{"formula": "cryolite-type sodium hexafluoroscandate (001)", "case": "16.2 Å film", "xc": "PBEsol", "ionisation energy [eV]": 7.51}
{"formula": "chalcopyrite-type BeSiP2", "xc": "MACE-MPA-0+D3(BJ) (machine-learned potential)", "average volume per atom [A^3/atom]": 16.1}
{"formula": "Zr3TiVGe3", "sg": "P-31m", "case": "Sb substituting for Ge, 1 in 12", "xc": "MS-PBEl", "D(E) averaged from about 0.4 eV below to about 0.4 eV above EF [states/eV per atom]": 0.570}
{"formula": "CoBaSe2O8", "sg": "R-3, no. 148", "case": "N at the O position (N_O) (4-fold site), 1 in 24", "xc": "r2SCAN+rVV10", "remark": "doubtful: it includes the strain energy of another functional's geometry", "substitutional energy [eV]": 4.74}
{"formula": "In3ZnBa", "sg": "I4mm, no. 107", "case": "neutral Ba vacancy (V_Ba), 25-atom cell", "xc": "LDA", "D(E) averaged from about 0.4 eV below to about 0.4 eV above EF [states/eV per atom]": 0.418}
{"formula": "WNb3 (0001)", "sg": "R-3m, no. 166", "case": "5.6 Å film", "xc": "HSE06", "work function Φ [eV]": 3.52}
{"formula": "BiSc3S6", "sg": "P21/m, no. 11", "xc": "HSE06", "computed E_gap [eV]": 2.41}
{"formula": "Zn2OS", "sg": "I-42d", "case": "(110) surface, 5.2 Å film", "xc": "rMS-RPBEl", "electron affinity χ [eV]": 3.66}
{"formula": "PtCa2O4 (100)", "sg": "Pbam, no. 55", "case": "14.3 Å film", "xc": "PBEsol", "γ_surf [J m-2]": 1.88}
{"formula": "Al3CuCoRh (010)", "sg": "Amm2, no. 38", "case": "6.2 Å film", "xc": "r2SCAN", "work function Φ [eV]": 4.81}
{"formula": "GaFe6Ge", "sg": "P4/mmm, no. 123", "case": "Si at the Ge position (Si_Ge), 1 in 4", "xc": "r2SCAN", "substitutional energy [eV]": -0.48}
{"formula": "NbTa2VC4 (11-20)", "sg": "R-3m, no. 166", "case": "6.2 Å film", "xc": "HSE12", "work function Φ [eV]": 4.23}
{"formula": "Ga5IrZr3", "sg": "P31m, no. 157", "case": "neutral antisite Ir on the Zr sublattice (Ir_Zr), 27-atom cell", "xc": "PBEsol", "D(E) averaged from about 0.4 eV below to about 0.4 eV above EF [states/eV per atom]": 0.446}
{"formula": "Sc6Sn2N", "sg": "Fm-3m", "case": "(111) surface, 10.3 Å film", "xc": "HSE12", "computed E_gap [eV]": 0.00}
{"formula": "Bi2CuPd9", "sg": "P4/mmm, no. 123", "case": "neutral antisite Cu on the Bi sublattice (Cu_Bi), 24-atom cell", "xc": "r2SCAN", "mean radial shift ⟨Δr⟩ of the defect's first neighbours (negative if inward) [Å]": -0.062, "largest displacement of a host atom [Å]": 0.101}
{"formula": "ScPd4Au3", "sg": "I4/mmm", "case": "(100) surface, 8.2 Å film", "xc": "HSE06", "D(E) averaged from about 0.2 eV below to about 0.2 eV above EF [states/eV per atom]": 0.148}
{"formula": "C14 Laves phase Ni2U", "measured": "formation enthalpy = -113.7 kJ/mol (295 K, solution calorimetry in liquid aluminium)", "xc": "SevenNet-0 (machine-learned potential)", "formation enthalpy [eV/atom]": -0.27}
{"formula": "Nb2FeTe3S3", "sg": "Cm, no. 8", "xc": "MACE-MPA-0 (machine-learned potential)", "remark": "doubtful: it includes the strain energy of another functional's geometry", "formation enthalpy [eV/atom]": -0.54}
{"formula": "Mn3Ta2Ge", "sg": "R-3m, no. 166", "xc": "PBEsol+DMFT", "maximum long-time d-shell magnetic moment in the paramagnetic phase [μ_B]": 1.174, "maximum short-time (τ = 0) d-shell moment [μ_B]": 2.286}
{"formula": "sodium acid fluoride", "sg": "Pnnm, no. 58", "case": "neutral F vacancy (V_F), 32-atom cell, from the pure elements", "xc": "r2SCAN", "energy of formation [eV]": 6.54}
{"formula": "HgIn4Te3", "sg": "P2/c, no. 13", "xc": "PBEsol", "formation enthalpy [eV/atom]": -0.22}
{"formula": "Cu3N", "sg": "Pm-3m", "case": "Be substituting for Cu, 1 in 24", "xc": "r2SCAN", "cell length a [Å]": 3.766, "average distance from the impurity site to the 2 nearest atoms [Å]": 1.628, "per-atom volume change ΔV/V0 [%]": -1.808}
{"formula": "Zn2CuBa (11-20)", "sg": "R-3m, no. 166", "case": "8.5 Å film", "xc": "SOGGA", "computed E_gap [eV]": 0.00}
{"formula": "ZrAuInTe3 (010)", "sg": "Cmcm, no. 63", "case": "14.9 Å film", "xc": "SG4", "computed E_gap [eV]": 0.00}
{"formula": "AgNaTeI6", "sg": "R3, no. 146", "xc": "TASK", "remark": "doubtful", "hole effective mass mh* harmonically averaged over directions [m_e]": 2.794}
{"formula": "Zr2PtSi2", "sg": "Immm", "case": "(100) surface, 7.6 Å film", "xc": "HSE12", "work function Φ [eV]": 4.05}
{"formula": "Al2ScYN4 (11-20)", "sg": "R3m, no. 160", "case": "6.2 Å film", "xc": "PET-OMat-S (machine-learned potential)", "γ_surf [J m-2]": 1.75}
{"formula": "LiTiSi2O6", "sg": "C2/c", "case": "(001) surface, 9.9 Å film", "xc": "PBEsol+U", "remark": "doubtful: it includes the strain energy of another functional's geometry", "γ_surf [J m-2]": 1.75}
{"formula": "BiAlO3", "sg": "P4mm", "case": "Sb substituting for Bi, 1 in 8", "xc": "r2SCAN", "substitutional energy [eV]": 0.26}
{"formula": "PtRh7", "sg": "Fm-3m, no. 225", "xc": "r2SCAN", "cell length a [Å]": 7.635}
{"formula": "Ga2CaAsPO7", "sg": "R3, no. 146", "xc": "r2SCAN", "formation enthalpy [eV/atom]": -2.11}
{"formula": "AlGaFe (110)", "sg": "I4mm, no. 107", "case": "10.7 Å film", "xc": "LDA", "remark": "doubtful: it includes the strain energy of another functional's geometry", "γ_surf [J m-2]": 2.17}